First-principles data

According to r²SCAN+SOC, a (100)-oriented IrRh3 surface [No. 139] (3.8 Å slab) has a surface energy per unit area of 2.69 J m-2.
At the DFT (r2SCAN) level, a (110)-oriented MnFeGa surface [No. 107] (9.2 Å slab) shows a N(E) within ~0.2 eV of EF of 0.495 states/eV per atom, a spin polarization ratio near the Fermi energy of -25.21 % and a maximum spin magnetic moment on a single atom of 4.174 μB.
According to DFT-PBEsol, AgSb [No. 11] has a calculated VBM–CBM gap of 0.00 eV.
According to hybrid DFT (HSE06), V5Mo [No. 12] has a N(E) within ~0.2 eV of EF of 1.060 states/eV per atom.
According to DFT (LDA), a (11-20)-oriented Ca5ZnPb3 surface [No. 193] (9.4 Å slab) has a calculated VBM–CBM gap of 0.00 eV.
According to AM05, Ta6CrGa [No. 200] has a net magnetic moment μ of 0.10 μ_B/atom.
At the hybrid DFT (HSE06) level, the (100) surface of Pb2SeTe [Pmn21] (6.8 Å film) shows a calculated VBM–CBM gap of 0.97 eV. When bulk PbSe0.5Te0.5 (alloy, Fm-3m) is measured, the band gap is 0.3 eV (300 K, optical gap).
At the evGW0@r²SCAN level, ZnO shows a calculated width of the largest electronic gap close to EF of 2.103 eV and a calculated ε(lowest unoccupied) − ε(highest occupied) of 2.103 eV. When it is measured, the band gap is 3.35 eV (wurtzite, 300 K, direct).
At the r²SCAN+SOC level, a (11-20)-oriented PdAuBi6 surface [No. 148] (10.5 Å slab) shows a surface energy per unit area of 0.37 J m-2.
At the DFT-PBEsol level, Mo incorporated on the Mn sublattice (next to 3 Mn, 12 Ni and 1 Sc) in ScMn3Ni8 [No. 156] (substituted fraction x = 1/9) (remark: doubtful) shows a N(E) within ~0.4 eV of EF of 1.002 states/eV per atom, a spin polarization ratio near the Fermi energy of -27.52 %, a net spin magnetization integrated over the cell of 36.57 μB and a maximum spin magnetic moment on a single atom of 3.654 μB.
According to SevenNet-0+D3(BJ) (machine-learned potential), La3LuO4Bi4S8 [I4mm] has an E_form of -1.88 eV per atom.
According to HSEsol, the (110) surface of TaOsSb [F-43m] (8.7 Å film) has a conduction band minimum below the vacuum level of 4.18 eV.
At the DFT (r2SCAN) level, a neutral Ge vacancy in CaIr2Ge2 [I4/mmm] (25-atom cell, from the pure elements) shows a ΔEf of 3.18 eV.
According to hybrid DFT (HSE06), a (11-20)-oriented HfInSe2 surface [No. 160] (7.2 Å slab) (remark: doubtful: it includes the strain energy of another functional's geometry) has a surface energy per unit area of 0.57 J m-2.
At the GW (G0W0@r²SCAN) level, MgCr3VS8 [No. 160] shows a calculated width of the largest electronic gap close to EF of 1.392 eV and a calculated ε(lowest unoccupied) − ε(highest occupied) of 1.392 eV.
At the optB86b-vdW level, P incorporated on the Ge sublattice (site 4 of 6) in SnGe3 [No. 187] (substituted fraction x = 1/36) (remark: doubtful: it includes the strain energy of another functional's geometry) shows a substitution energy E_sub of 0.15 eV.
At the r²SCAN+rVV10+SOC level, Zr2In [No. 194] shows a calculated VBM–CBM gap of 0.00 eV.
According to DFT-PBEsol, Zr3NiCu2Al3 [No. 189] has a calculated VBM–CBM gap of 0.00 eV.
According to hybrid DFT (HSE06), O incorporated on the F sublattice in Sr5Pb3F [No. 69] (substituted fraction x = 1/4) has a substitution energy E_sub of 1.30 eV.
According to DFT (r2SCAN), the (110) surface of Hf3MnN [Cmcm] (12.4 Å film) (remark: doubtful) has a net magnetic moment μ of 0.34 μ_B/atom.
At the PBEsol+DMFT level, a neutral Si-on-Ni antisite in V2CoNiSi2 [R-3m] (24-atom cell) shows a highest long-lived on-site d-electron moment in the paramagnetic (PM) phase of 0.810 μB and a largest instantaneous d-shell magnetic moment of 2.073 μB.
According to hybrid DFT (HSE06), a neutral Ag antisite on the Ti site (site 1 of 2) in Ti3AgS6 [No. 163] (40-site supercell, all Δμ = 0 relative to the elemental phases) (remark: doubtful: it includes the strain energy of another functional's geometry) has a ΔEf of 5.93 eV.
According to DFT (r2SCAN), Ba2SrCaS4 [No. 65] has an E_form of -2.37 eV per atom.
According to DFT (r2SCAN), a (11-20)-oriented Y2ScN3 surface [No. 164] (10.0 Å slab) has a conduction band minimum below the vacuum level of 2.09 eV.